Simulation summary

formula & symmetry & system & method & remark & result & measured \\
\hline
ordered Ga$_{0.4}$Al$_{0.6}$As$_{0.6}$Sb$_{0.4}$ & Imm2, no. 44 & - & hybrid DFT (HSE06) & without LO-TO splitting & highest optical phonon frequency at Γ 372 cm⁻¹ & - \\
Ba3Ti2O7 & Fmm2 & -2.25% uniaxial strain along [010] & RS-DDH+SOC & - & calculated direct gap E$_g$,dir 4.572 eV & - \\
xenotime YPO4 & I41/amd & - & PET-OMAD-S (machine-learned potential) & - & volume per atom 12 Å^3/atom & volume 11.87 Å³/atom (diffraction) \\
ordered In$_{0.875}$Al$_{0.125}$ & P$\bar{6}$m2, no. 187 & - & DFT-PBEsol & - & electronic DOS in a window of about ±0.2 eV centered on the Fermi energy 0.451 states/eV per atom & - \\
MgSc2O & R-3m & - & optB86b-vdW & - & volume per atom 17 Å^3/atom & - \\
ordered In$_{0.25}$Ga$_{0.75}$P$_{0.5}$Sb$_{0.5}$ & P3m1, no. 156 & under biaxial strain of -1.5% in the (0001) plane & DFT-PBEsol & - & electronic DOS in a window of about ±0.2 eV centered on the Fermi energy 0.052 states/eV per atom; strain energy 5.039 meV atom⁻¹; half-trace of the in-plane stress tensor (compression negative) -2.154 GPa & - \\
Cd2HgZnSe4 & Cm & +0.8% biaxial strain in the (001) plane & DFT (r2SCAN) & - & volume per atom 28 Å^3/atom & - \\
HfPt2Se6 & R-3 & - & r2SCAN+D3(BJ)-ATM & - & formation energy -0.7 eV/atom & - \\
InAlCl6 & C2 & +0.5% biaxial strain in the (001) plane & M06-SX & - & calculated bandgap 5.7 eV & - \\
HfW & Fd$\bar{3}$m, no. 227 & - & hybrid DFT (HSE06) & - & electronic DOS in a window of about ±0.2 eV centered on the Fermi energy 0.795 states/eV per atom; Fermi-surface average of v$_F$ 6.710 10⁵ m/s & - \\
K$_2$ZnSe$_2$ & Ibam, no. 72 & - & vdW-DF2 & - & volume per atom 32 Å^3/atom & - \\
RbYIn$_2$I$_6$ & R3, no. 146 & - & DFT-PBEsol & - & lowest zone-center optical phonon frequency (negative if imaginary) 24.31 cm⁻¹; average ε$_∞$ 4.752; directionally averaged long-wavelength refractive index 2.180 & - \\
Cs2Li3At5 & C2/m & +3.6% biaxial strain in the (100) plane, other dimensions held & PET-MAD-S 1.6 (machine-learned potential) & doubtful: it relaxed to a cell whose proportions differ from the given one's by over 8% & lowest zone-center optical phonon frequency (negative if imaginary) 17.74 cm⁻¹ & - \\
HfMoPt$_4$ & Pmmm, no. 47 & - & PET-MAD-S 1.6 (machine-learned potential) & - & Hill shear modulus 100.5 GPa; Young's modulus (Voigt–Reuss–Hill average) 261.2 GPa; Voigt-Reuss-Hill Poisson ratio ν$_{VRH}$ 0.299; longitudinal acoustic velocity (polycrystalline average) 4.376 km s⁻¹; polycrystalline transverse sound velocity 2.344 km s⁻¹; elastic Debye temperature θ$_D$ 309.6 K & - \\
Ti$_2$Pt$_2$PbSi & P$\bar{4}$m2, no. 115 & - & mTASK & - & directionally averaged hole effective mass (harmonic mean) 0.595 mₑ & - \\
Lu$_4$Al$_3$N$_7$ & R3m, no. 160 & - & PET-OMat-S (machine-learned potential) & - & lowest zone-center optical phonon frequency (negative if imaginary) 51.92 cm⁻¹ & - \\